Computed values

At the LDA level, vacancy-ordered double perovskite Rb2ZrCl6 shows a calculated band gap of 3.52 eV.

At the HSE06 level, the (110) surface of SrCaSn (F-43m) (16.3 Å film) shows a calculated band gap of 0.80 eV.

At the r2SCAN+rVV10 level, the (101) surface of V4Fe5Al (P4/mmm, #123) (11.1 Å thick) (remark: doubtful) shows a calculated band gap of 0.00 eV.

According to HSE06+D3(BJ), a sheet of In8Te2Se3S3 (Cm) (1 layer) has a calculated band gap of 1.98 eV.

According to rev-vdW-DF2, BaMgGe (Cmcm) has a calculated band gap of 0.00 eV.

According to HSE06, In2GeSTe2 (P3m1) has a calculated band gap of 0.00 eV.

At the LDA level, the (11-20) surface of Ba2AuP (R3m, #160) (4.6 Å thick) shows a calculated band gap of 1.20 eV.

According to HSE06, Ag3Cu7 (Pmmm, #47) has a calculated band gap of 0.00 eV.

At the r2SCAN level, the (11-20) surface of Mg2Pb2SnS5 (R-3m, #166) (3.9 Å thick) shows a calculated band gap of 2.51 eV.

According to r2SCAN, the (100) surface of Y2Cu2O5 (C2/m, #12) (5.7 Å thick) has a calculated band gap of 0.00 eV.

According to optPBE-vdW, the (11-20) surface of NiAgCu2In2 (P3m1, #156) (4.4 Å thick) has a calculated band gap of 0.00 eV.

According to evGW0@r2SCAN, a sheet of NiCl2 (P63mc) (2 layers) has a calculated band gap of 6.68 eV. When bulk NiCl2 (R-3m) is measured, the band gap is 4.7 eV (single crystal, 100 K, photoconductivity).

At the HSE06+D3 level, a two-dimensional crystal of ordered HfS1.5Se0.5 (P-3m1, #164) (1 monolayer) shows a calculated band gap of 1.68 eV.

At the HSE06+D3 level, ZrS2IBr (P-1, #2) shows a calculated band gap of 2.24 eV.

At the GAM level, a sheet of MgBi2Te4 (R-3m) (1 layer) shows a calculated band gap of 1.14 eV.

At the LDA level, NbB2 (P63/mmc, #194) shows a calculated band gap of 0.00 eV. As measured, NbB2 (AlB2 type, P6/mmm) has a band gap of 0 eV (a metal, no gap).